Computed values

CdHgZnSe3 (P3m1) was studied in PET-OMat-S (machine-learned potential), where its V/N equals 28.1 Å³/atom. IrPtGe2 (Pmn2_1) was studied in MACE-MPA-0 (machine-learned potential), where its V/N equals 16.3 Å³/atom. Within SevenNet-0 (machine-learned potential), SnGeSi4O12 (C2) is found to have a V/N of 14.3 Å³/atom. Within MS2, bcc indium is found to have a V/N of 25.4 Å³/atom. In experiments on In (I4/mmm), the volume is 26.02 Å³/atom (diffraction). CaPt5 (P6/mmm) was studied in PET-OMAD-S (machine-learned potential), where its V/N equals 17.8 Å³/atom. RbCuTe (P4/nmm) was studied in GGA-PBE, where its V/N equals 30.2 Å³/atom. ordered Ta0.25Nb0.75As1.5P0.5 (Cm) was studied in GGA-PBE, where its V/N equals 17.9 Å³/atom. Within GGA-PBE, NaCu4Sb2 (R-3m) is found to have a V/N of 19.5 Å³/atom.